Computed values

Calculations on NaScP₂S₆ (space group Fdd2) with DFT-r2SCAN yield an energy separation to the next conduction band at the CBM of 0.15 eV, a minimum energy spacing between the highest and second-highest valence bands near the band edge of 0.00 eV, a smallest principal effective mass of holes of 3.25 m_e, a mh* along the heaviest direction of 5.77 m_e, a splitting between the spin-up and spin-down valence band maxima of 0.00 eV and a vertical energy spacing from the valence band edge to the next band below of 0.19 eV.
Calculations on strontium tellurate (space group Pbcn) with r2SCAN+rVV10 yield an energy separation to the next conduction band at the CBM of 0.78 eV, a minimum energy spacing between the highest and second-highest valence bands near the band edge of 0.00 eV, a smallest principal effective mass of holes of 1.68 m_e, a mh* along the heaviest direction of 22.07 m_e, a splitting between the spin-up and spin-down valence band maxima of 0.00 eV and a vertical energy spacing from the valence band edge to the next band below of 0.01 eV.
With r2SCAN+rVV10, we obtain for Sr₃Be₂O₅ (space group P2₁/c) an energy separation to the next conduction band at the CBM of 0.56 eV, a minimum energy spacing between the highest and second-highest valence bands near the band edge of 0.03 eV, a smallest principal effective mass of holes of 1.40 m_e, a mh* along the heaviest direction of 6.35 m_e, a splitting between the spin-up and spin-down valence band maxima of 0.00 eV and a vertical energy spacing from the valence band edge to the next band below of 0.13 eV.
Calculations on beta-NaFeO2-type cadmium germanium nitride with DFT-r2SCAN yield an energy separation to the next conduction band at the CBM of 3.03 eV, a minimum energy spacing between the highest and second-highest valence bands near the band edge of 0.00 eV, a smallest principal effective mass of holes of 0.82 m_e, a mh* along the heaviest direction of 3.78 m_e, a splitting between the spin-up and spin-down valence band maxima of 0.00 eV and a vertical energy spacing from the valence band edge to the next band below of 0.00 eV.
With r2SCAN+rVV10, we obtain for Nd3NS3 (space group Pnma) an energy separation to the next conduction band at the CBM of 0.53 eV, a minimum energy spacing between the highest and second-highest valence bands near the band edge of 0.06 eV, a smallest principal effective mass of holes of 0.75 m_e, a mh* along the heaviest direction of 1.97 m_e, a splitting between the spin-up and spin-down valence band maxima of 0.00 eV and a vertical energy spacing from the valence band edge to the next band below of 0.23 eV.
With DFT-r2SCAN, we obtain for hexagonal Al₄SiC₄ an energy separation to the next conduction band at the CBM of 0.27 eV, a minimum energy spacing between the highest and second-highest valence bands near the band edge of 0.00 eV, a smallest principal effective mass of holes of 1.70 m_e, a mh* along the heaviest direction of 21.38 m_e, a splitting between the spin-up and spin-down valence band maxima of 0.00 eV and a vertical energy spacing from the valence band edge to the next band below of 0.00 eV.
With r2SCAN+rVV10, we obtain for BiGeTe₃ (space group P3̄1m) an energy separation to the next conduction band at the CBM of 0.68 eV, a minimum energy spacing between the highest and second-highest valence bands near the band edge of 0.56 eV, a smallest principal effective mass of holes of 0.29 m_e, a mh* along the heaviest direction of 0.75 m_e, a splitting between the spin-up and spin-down valence band maxima of 0.00 eV and a vertical energy spacing from the valence band edge to the next band below of 0.72 eV.
With r2SCAN+rVV10, we obtain for LaAsO3 (space group P21/m) an energy separation to the next conduction band at the CBM of 1.02 eV, a minimum energy spacing between the highest and second-highest valence bands near the band edge of 0.11 eV, a smallest principal effective mass of holes of 0.68 m_e, a mh* along the heaviest direction of 9.68 m_e, a splitting between the spin-up and spin-down valence band maxima of 0.00 eV and a vertical energy spacing from the valence band edge to the next band below of 0.64 eV.
With DFT-r2SCAN, we obtain for ordered Mg₀.₅Cd₀.₅Te (space group P4̄m2) an energy separation to the next conduction band at the CBM of 1.12 eV, a minimum energy spacing between the highest and second-highest valence bands near the band edge of 0.00 eV, a smallest principal effective mass of holes of 0.77 m_e, a mh* along the heaviest direction of 0.81 m_e, a splitting between the spin-up and spin-down valence band maxima of 0.00 eV and a vertical energy spacing from the valence band edge to the next band below of 0.00 eV.
Calculations on cesium aluminate (space group Fd3̄m) with r2SCAN+rVV10 yield an energy separation to the next conduction band at the CBM of 1.17 eV, a minimum energy spacing between the highest and second-highest valence bands near the band edge of 0.00 eV, a smallest principal effective mass of holes of 1.95 m_e, a mh* along the heaviest direction of 1.95 m_e, a splitting between the spin-up and spin-down valence band maxima of 0.00 eV and a vertical energy spacing from the valence band edge to the next band below of 0.79 eV.
Calculations on Sc₂Ti₂O₇ (space group C2/m) with r2SCAN+rVV10 yield an energy separation to the next conduction band at the CBM of 0.32 eV, a minimum energy spacing between the highest and second-highest valence bands near the band edge of 0.18 eV, a smallest principal effective mass of holes of 0.86 m_e, a mh* along the heaviest direction of 4.47 m_e, a splitting between the spin-up and spin-down valence band maxima of 0.00 eV and a vertical energy spacing from the valence band edge to the next band below of 0.39 eV.
Calculations on Ca₄ZnO₅ (space group I4) with r2SCAN+rVV10 yield an energy separation to the next conduction band at the CBM of 2.22 eV, a minimum energy spacing between the highest and second-highest valence bands near the band edge of 0.00 eV, a smallest principal effective mass of holes of 1.05 m_e, a mh* along the heaviest direction of 10.76 m_e, a splitting between the spin-up and spin-down valence band maxima of 0.00 eV and a vertical energy spacing from the valence band edge to the next band below of 0.25 eV.
With r2SCAN+rVV10, we obtain for double perovskite strontium copper tellurate an energy separation to the next conduction band at the CBM of 4.31 eV, a minimum energy spacing between the highest and second-highest valence bands near the band edge of 0.71 eV, a smallest principal effective mass of holes of 0.85 m_e, a mh* along the heaviest direction of 3.03 m_e, a splitting between the spin-up and spin-down valence band maxima of 0.28 eV and a vertical energy spacing from the valence band edge to the next band below of 0.81 eV.
Calculations on Ba2Sn3O8 (space group C2/m) with DFT-r2SCAN yield an energy separation to the next conduction band at the CBM of 3.32 eV, a minimum energy spacing between the highest and second-highest valence bands near the band edge of 0.32 eV, a smallest principal effective mass of holes of 1.49 m_e, a mh* along the heaviest direction of 17.07 m_e, a splitting between the spin-up and spin-down valence band maxima of 0.00 eV and a vertical energy spacing from the valence band edge to the next band below of 0.55 eV.
With r2SCAN+rVV10, we obtain for pyroxene-type BiGaO₃ an energy separation to the next conduction band at the CBM of 1.86 eV, a minimum energy spacing between the highest and second-highest valence bands near the band edge of 0.09 eV, a smallest principal effective mass of holes of 1.32 m_e, a mh* along the heaviest direction of 1.91 m_e, a splitting between the spin-up and spin-down valence band maxima of 0.00 eV and a vertical energy spacing from the valence band edge to the next band below of 0.55 eV.
In experiments on CuAlO2 (R-3m), the hole mass is 0.9 m_e (delafossite 3R, single crystal, in the basal plane, 300 K, ARPES). Calculations on 3R-copper(I) aluminate with r2SCAN+rVV10 yield an energy separation to the next conduction band at the CBM of 4.59 eV, a minimum energy spacing between the highest and second-highest valence bands near the band edge of 0.98 eV, a smallest principal effective mass of holes of 1.82 m_e, a mh* along the heaviest direction of 5.47 m_e, a splitting between the spin-up and spin-down valence band maxima of 0.00 eV and a vertical energy spacing from the valence band edge to the next band below of 1.23 eV.
With r2SCAN+rVV10, we obtain for CsCd(NO₃)Br₂ (space group P6₃/mmc) an energy separation to the next conduction band at the CBM of 0.09 eV, a minimum energy spacing between the highest and second-highest valence bands near the band edge of 0.00 eV, a smallest principal effective mass of holes of 3.58 m_e, a mh* along the heaviest direction of 5.33 m_e, a splitting between the spin-up and spin-down valence band maxima of 0.00 eV and a vertical energy spacing from the valence band edge to the next band below of 0.17 eV.
Calculations on silver metasilicate (space group P2₁2₁2₁) with DFT-r2SCAN yield an energy separation to the next conduction band at the CBM of 1.80 eV, a minimum energy spacing between the highest and second-highest valence bands near the band edge of 0.00 eV, a smallest principal effective mass of holes of 1.67 m_e, a mh* along the heaviest direction of 4.09 m_e, a splitting between the spin-up and spin-down valence band maxima of 0.00 eV and a vertical energy spacing from the valence band edge to the next band below of 0.22 eV.
Experimentally, CuGaS2 (I-42d) has a hole mass of 0.69 m_e (chalcopyrite). Calculations on chalcopyrite copper gallium disulfide with DFT-r2SCAN yield an energy separation to the next conduction band at the CBM of 1.10 eV, a minimum energy spacing between the highest and second-highest valence bands near the band edge of 0.06 eV, a smallest principal effective mass of holes of 0.71 m_e, a mh* along the heaviest direction of 1.05 m_e, a splitting between the spin-up and spin-down valence band maxima of 0.00 eV and a vertical energy spacing from the valence band edge to the next band below of 0.13 eV.
Calculations on cadmium metaarsenate (space group P3̄1m) with r2SCAN+rVV10 yield an energy separation to the next conduction band at the CBM of 2.94 eV, a minimum energy spacing between the highest and second-highest valence bands near the band edge of 0.00 eV, a smallest principal effective mass of holes of 1.50 m_e, a mh* along the heaviest direction of 1.79 m_e, a splitting between the spin-up and spin-down valence band maxima of 0.00 eV and a vertical energy spacing from the valence band edge to the next band below of 0.19 eV.
Calculations on Li₂TcI₆ (space group R3̄) with r2SCAN+rVV10 yield an energy separation to the next conduction band at the CBM of 0.06 eV, a minimum energy spacing between the highest and second-highest valence bands near the band edge of 0.03 eV, a smallest principal effective mass of holes of 0.65 m_e, a mh* along the heaviest direction of 2.89 m_e, a splitting between the spin-up and spin-down valence band maxima of 0.00 eV and a vertical energy spacing from the valence band edge to the next band below of 0.11 eV.
Calculations on B3 beryllium sulphide with r2SCAN+rVV10 yield an energy separation to the next conduction band at the CBM of 1.80 eV, a minimum energy spacing between the highest and second-highest valence bands near the band edge of 0.00 eV, a smallest principal effective mass of holes of 0.67 m_e, a mh* along the heaviest direction of 0.67 m_e, a splitting between the spin-up and spin-down valence band maxima of 0.00 eV and a vertical energy spacing from the valence band edge to the next band below of 0.00 eV.
With DFT-r2SCAN, we obtain for ilmenite sodium bismuthate(V) an energy separation to the next conduction band at the CBM of 2.32 eV, a minimum energy spacing between the highest and second-highest valence bands near the band edge of 0.00 eV, a smallest principal effective mass of holes of 11.09 m_e, a mh* along the heaviest direction of 17.45 m_e, a splitting between the spin-up and spin-down valence band maxima of 0.00 eV and a vertical energy spacing from the valence band edge to the next band below of 0.12 eV.
Calculations on barium thiosilicate (space group Pnma) with DFT-r2SCAN yield an energy separation to the next conduction band at the CBM of 0.05 eV, a minimum energy spacing between the highest and second-highest valence bands near the band edge of 0.00 eV, a smallest principal effective mass of holes of 1.25 m_e, a mh* along the heaviest direction of 1.88 m_e, a splitting between the spin-up and spin-down valence band maxima of 0.00 eV and a vertical energy spacing from the valence band edge to the next band below of 0.08 eV.
Calculations on Tl3TaSe2S2 (space group Fmm2) with r2SCAN+rVV10 yield an energy separation to the next conduction band at the CBM of 0.18 eV, a minimum energy spacing between the highest and second-highest valence bands near the band edge of 0.38 eV, a smallest principal effective mass of holes of 0.36 m_e, a mh* along the heaviest direction of 1.96 m_e, a splitting between the spin-up and spin-down valence band maxima of 0.00 eV and a vertical energy spacing from the valence band edge to the next band below of 0.43 eV.
With DFT-r2SCAN, we obtain for ZnAlAsS (space group Pmm2) an energy separation to the next conduction band at the CBM of 1.16 eV, a minimum energy spacing between the highest and second-highest valence bands near the band edge of 0.91 eV, a smallest principal effective mass of holes of 0.16 m_e, a mh* along the heaviest direction of 3.50 m_e, a splitting between the spin-up and spin-down valence band maxima of 0.00 eV and a vertical energy spacing from the valence band edge to the next band below of 0.97 eV.
With r2SCAN+rVV10, we obtain for Zn₂TeO₅ (space group C2/c) an energy separation to the next conduction band at the CBM of 2.78 eV, a minimum energy spacing between the highest and second-highest valence bands near the band edge of 0.22 eV, a smallest principal effective mass of holes of 1.36 m_e, a mh* along the heaviest direction of 14.14 m_e, a splitting between the spin-up and spin-down valence band maxima of 0.00 eV and a vertical energy spacing from the valence band edge to the next band below of 0.45 eV.
With r2SCAN+rVV10, we obtain for zinc-blende magnesium selenide (space group F4̄3m) an energy separation to the next conduction band at the CBM of 4.47 eV, a minimum energy spacing between the highest and second-highest valence bands near the band edge of 0.00 eV, a smallest principal effective mass of holes of 1.29 m_e, a mh* along the heaviest direction of 1.29 m_e, a splitting between the spin-up and spin-down valence band maxima of 0.00 eV and a vertical energy spacing from the valence band edge to the next band below of 0.00 eV.
With DFT-r2SCAN, we obtain for K3VSe4 (space group I-42m) an energy separation to the next conduction band at the CBM of 0.03 eV, a minimum energy spacing between the highest and second-highest valence bands near the band edge of 0.00 eV, a smallest principal effective mass of holes of 12.03 m_e, a mh* along the heaviest direction of 17.76 m_e, a splitting between the spin-up and spin-down valence band maxima of 0.00 eV and a vertical energy spacing from the valence band edge to the next band below of 0.01 eV.
Calculations on potassium sodium hexafluorosilicate (space group Pnma) with r2SCAN+rVV10 yield an energy separation to the next conduction band at the CBM of 2.10 eV, a minimum energy spacing between the highest and second-highest valence bands near the band edge of 0.00 eV, a smallest principal effective mass of holes of 3.36 m_e, a splitting between the spin-up and spin-down valence band maxima of 0.00 eV and a vertical energy spacing from the valence band edge to the next band below of 0.03 eV.
With r2SCAN+rVV10, we obtain for AgCd₂AlTe₄ (space group I4̄2m) an energy separation to the next conduction band at the CBM of 1.16 eV, a minimum energy spacing between the highest and second-highest valence bands near the band edge of 0.04 eV, a smallest principal effective mass of holes of 0.60 m_e, a mh* along the heaviest direction of 0.77 m_e, a splitting between the spin-up and spin-down valence band maxima of 0.00 eV and a vertical energy spacing from the valence band edge to the next band below of 0.10 eV.
With r2SCAN+rVV10, we obtain for cubic potassium aluminate an energy separation to the next conduction band at the CBM of 3.38 eV, a minimum energy spacing between the highest and second-highest valence bands near the band edge of 0.00 eV, a smallest principal effective mass of holes of 2.02 m_e, a mh* along the heaviest direction of 2.02 m_e, a splitting between the spin-up and spin-down valence band maxima of 0.00 eV and a vertical energy spacing from the valence band edge to the next band below of 0.78 eV.